Simulation summary

[GGA-PBEsol] cubic perovskite BaNbO3 (Pm-3m), at 5 GPa: density of states within about 0.2 eV of the Fermi energy = 0.234 states/eV per atom, Hill shear modulus = 103.0 GPa, aggregate Young's modulus Y (VRH) = 265.7 GPa, elastic tensor component C11 = 394.6 GPa, elastic tensor component C12 = 117.5 GPa, elastic tensor component C44 = 84.40 GPa
[GGA-PBEsol] ScLu₂Li₃Se₆ (P3̄1m, No. 162): direction-averaged hole mass mh (harmonic mean) = 0.356 m0, Hill shear modulus = 31.72 GPa, aggregate Young's modulus Y (VRH) = 77.32 GPa, elastic tensor component C11 = 107.6 GPa, elastic tensor component C12 = 31.79 GPa
[B3LYP] ZnCu₂SiS₂Te₂ (C2, No. 5) (remark: without LO-TO splitting): highest Γ-point phonon frequency = 447 cm⁻¹
[r2SCAN meta-GGA] Au₂BrI (P4̄2₁m, No. 113), -1% [110] uniaxial strain: computed lowest direct band-gap energy E_dir = 1.853 eV
[HSEsol] Al₂Ru (Fddd, No. 70), (100) in-plane biaxial strain of +0.5%: computed lowest direct band-gap energy E_dir = 1.754 eV, E(ε) − E(0) = 0.837 meV per atom, mean in-plane normal stress in the tension-positive convention = 2.175 GPa
[MACE-MPA-0 (machine-learned potential)] Sr₂CN₂BrI (Cm, No. 8): volume per atom = 26 Å3/atom
[EAM (force field)] Al₃PtTa₂ (R3̄m, No. 166) (remark: doubtful: it relaxed to a cell whose proportions differ from the given one's by over 8%): bulk elastic modulus = 133 GPa
[GGA-PBEsol] Mg₃BeSTe₃ (R3m, No. 160): elastic tensor component C13 = 28.71 GPa, elastic tensor component C33 = 75.30 GPa, elastic tensor component C44 = 15.32 GPa, Poisson's ratio νH in the Hill approximation = 0.335, polycrystalline longitudinal sound velocity = 4.260 km/s, transverse acoustic velocity vT in polycrystalline form = 2.123 km/s
[GGA-PBEsol] Sr₅Se₄Te (Immm, No. 71) (remark: doubtful): average electron effective mass = 0.37 m0
[GGA-PBEsol] MgGeO3 (C2/m): low-frequency dielectric constant = 9 [observed: MgGeO3 (Pbca): static permittivity = 6.8 (polycrystal, microwave dielectric measurement)]
[PET-OMat-S (machine-learned potential)] Mo₂V₃ (R3̄m, No. 166), -0.75% [0001] uniaxial strain (remark: without LO-TO splitting): highest Γ-point phonon frequency = 261 cm⁻¹
[r2SCAN meta-GGA] ZrTaRu2 (P4/mmm): E_f = -0.5 eV/atom
[HSE06 hybrid DFT] Al₂GaSc₃N₆ (P3m1, No. 156): computed VBM–CBM gap = 4.3 eV
[r2SCAN+D3(BJ)] 2H-WS₂ (P6₃/mmc, No. 194), ε_biax = +2% in the (0001) plane, all other strains zero: average distance from each atom to its closest neighbor = 2.420 Å, minimum first-shell coordination distance d_min of W = 2.420 Å, longest center-to-vertex distance in the W coordination polyhedron = 2.420 Å
[PET-OMat-S+D3(BJ) (machine-learned potential)] NiTiGe (Pnma, No. 62), (001) in-plane biaxial strain of -1.5%: E(ε) − E(0) = 5.520 meV per atom, mean in-plane normal stress in the tension-positive convention = -4.443 GPa
[PET-OMAD-S (machine-learned potential)] Mg₂Cd₃STe₄ (Imm2, No. 44): lowest optical-branch frequency at the BZ center (negative for an imaginary mode) = 29.21 cm⁻¹, average κL at 300 K = 3.781 W/m-K, mean phonon thermal conductivity κph at 300 K, excluding phonon-isotope scattering = 3.839 W/m-K